r²SCAN+U fit to orders predicts that GdFeO3-type YTiO₃ (transition: Curie) has a paramagnetic Curie temperature θp by total-energy mapping of magnetic orders of 76 K, a spin-wave bandwidth (total-energy mapping method) of 75 meV and a Dsw (energy-mapping method) of 100 meV Å². When YTiO3 (Pnma) is measured, the Curie-Weiss temperature is 33 K (magnetic susceptibility). r²SCAN fit to orders predicts that Rb6Cr5S8 in I4mm (transition: Curie) has a paramagnetic Curie temperature θp by total-energy mapping of magnetic orders of -1599 K. r²SCAN+U fit to orders predicts that BaFe2O4 in Ima2 (transition: Néel) has a paramagnetic Curie temperature θp by total-energy mapping of magnetic orders of -1331 K, a spin-wave bandwidth (total-energy mapping method) of 132 meV and a spin-wave velocity (total-energy mapping) of 36.6 km s⁻¹. r²SCAN+rVV10 fit to orders gives trigonal MnS₂ in P-3m1, No. 164 (transition: Curie) a paramagnetic Curie temperature θp by total-energy mapping of magnetic orders of 155 K. In the lab, MnS2 (pyrite, Pa-3) shows a Curie-Weiss temperature of -600 K. r²SCAN+U fit to orders gives orthorhombic MgNi₂Cl₆ in Fdd2, No. 43 (transition: Curie) a paramagnetic Curie temperature θp by total-energy mapping of magnetic orders of 32 K. r²SCAN+U fit to orders gives trigonal K₂CuMoF₆ in P-3m1, No. 164 (transition: Néel) a paramagnetic Curie temperature θp by total-energy mapping of magnetic orders of -21 K. r²SCAN+U+rVV10 fit to orders gives orthorhombic CsCrCl₃ in Cmcm, No. 63 (transition: Néel) a paramagnetic Curie temperature θp by total-energy mapping of magnetic orders of -246 K. r²SCAN+U fit to orders predicts that cubic CsNiI₃ in Pm-3m, No. 221 (transition: Néel) has a paramagnetic Curie temperature θp by total-energy mapping of magnetic orders of -783 K, a spin-wave bandwidth (total-energy mapping method) of 135 meV and a spin-wave velocity (total-energy mapping) of 65.1 km s⁻¹. Experimentally, CsNiI3 (P63/mmc) has a Curie-Weiss temperature of -250 K (Curie-Weiss fit above 190 K, magnetic susceptibility). r²SCAN+U+rVV10 fit to orders predicts that cubic TlNiCl₃ in Pm-3m, No. 221 (transition: Néel) has a paramagnetic Curie temperature θp by total-energy mapping of magnetic orders of -627 K, a spin-wave bandwidth (total-energy mapping method) of 136 meV and a spin-wave velocity (total-energy mapping) of 56.9 km s⁻¹. r²SCAN+U fit to orders predicts that Ni3FeO4 in Cmmm (transition: Néel) has a paramagnetic Curie temperature θp by total-energy mapping of magnetic orders of -274 K and a spin-wave bandwidth (total-energy mapping method) of 123 meV. r²SCAN+rVV10 fit to orders gives trigonal Cr₃TeBr₆F in P3m1, No. 156 (transition: Curie) a paramagnetic Curie temperature θp by total-energy mapping of magnetic orders of 273 K. r²SCAN fit to orders gives rhombohedral GdZnPO in R-3m, No. 166 (transition: Néel) a paramagnetic Curie temperature θp by total-energy mapping of magnetic orders of -28 K. When it is measured, the Curie-Weiss temperature is -12 K (give or take 1, from the magnetic susceptibility, on a single crystal). r²SCAN+U+rVV10 fit to orders gives orthorhombic V₂O₃F in Cmcm, No. 63 a paramagnetic Curie temperature θp by total-energy mapping of magnetic orders of 89 K. When V2O3F (rutile, P42/mnm) is measured, the Curie-Weiss temperature is -70 K. r²SCAN fit to orders predicts that monoclinic BaCoMnOS₂ in P2₁/m, No. 11 (transition: Néel) has a paramagnetic Curie temperature θp by total-energy mapping of magnetic orders of -1220 K, a spin-wave bandwidth (total-energy mapping method) of 97 meV and a spin-wave velocity (total-energy mapping) of 34.6 km s⁻¹. r²SCAN+U fit to orders predicts that CrVO3 in R-3 (transition: Néel) has a paramagnetic Curie temperature θp by total-energy mapping of magnetic orders of -53 K, a spin-wave bandwidth (total-energy mapping method) of 58 meV and a spin-wave velocity (total-energy mapping) of 7.2 km s⁻¹. r²SCAN+U fit to orders predicts that tetragonal Fe₂O₃ in P4₂/m, No. 84 (transition: Néel) has a paramagnetic Curie temperature θp by total-energy mapping of magnetic orders of -1521 K, a spin-wave bandwidth (total-energy mapping method) of 122 meV and a spin-wave velocity (total-energy mapping) of 37.5 km s⁻¹. Measurements on Fe2O3 (α, R-3c) find a Curie-Weiss temperature of -2940 K (from susceptibility well above the Néel temperature). r²SCAN+U+rVV10 fit to orders predicts that RbVCl3 in P63/mmc (transition: Néel) has a paramagnetic Curie temperature θp by total-energy mapping of magnetic orders of -582 K. r²SCAN+rVV10 fit to orders gives rhombohedral LuCrSe₃ in R3c, No. 161 (transition: Curie) a paramagnetic Curie temperature θp by total-energy mapping of magnetic orders of 123 K, a spin-wave bandwidth (total-energy mapping method) of 34 meV and a Dsw (energy-mapping method) of 99 meV Å². r²SCAN+U fit to orders gives Ca4VO5 in R-3m (transition: Néel) a paramagnetic Curie temperature θp by total-energy mapping of magnetic orders of -1174 K, a spin-wave bandwidth (total-energy mapping method) of 102 meV and a spin-wave velocity (total-energy mapping) of 23.3 km s⁻¹. r²SCAN fit to orders gives Sr2Mn2BiAs3 in Imm2 (transition: Néel) a paramagnetic Curie temperature θp by total-energy mapping of magnetic orders of -2160 K, a spin-wave bandwidth (total-energy mapping method) of 144 meV and a spin-wave velocity (total-energy mapping) of 44.4 km s⁻¹. r²SCAN+U fit to orders predicts that rhombohedral FeScF₆ in R-3, No. 148 (transition: Néel) has a paramagnetic Curie temperature θp by total-energy mapping of magnetic orders of -9 K, a spin-wave bandwidth (total-energy mapping method) of 1 meV and a spin-wave velocity (total-energy mapping) of 0.6 km s⁻¹. r²SCAN+U fit to orders gives tetragonal Rb₂CrI₄Br in I4mm, No. 107 (transition: Curie) a paramagnetic Curie temperature θp by total-energy mapping of magnetic orders of 6 K and a spin-wave bandwidth (total-energy mapping method) of 4 meV. r²SCAN fit to orders predicts that tetragonal MnFeTaO₆ in P-42₁m, No. 113 (transition: Néel) has a paramagnetic Curie temperature θp by total-energy mapping of magnetic orders of -525 K, a spin-wave bandwidth (total-energy mapping method) of 71 meV and a spin-wave velocity (total-energy mapping) of 13.7 km s⁻¹. r²SCAN+U fit to orders predicts that tetragonal RbCoO₂ in I-42d, No. 122 (transition: Néel) has a paramagnetic Curie temperature θp by total-energy mapping of magnetic orders of -1448 K, a spin-wave bandwidth (total-energy mapping method) of 150 meV and a spin-wave velocity (total-energy mapping) of 47.3 km s⁻¹.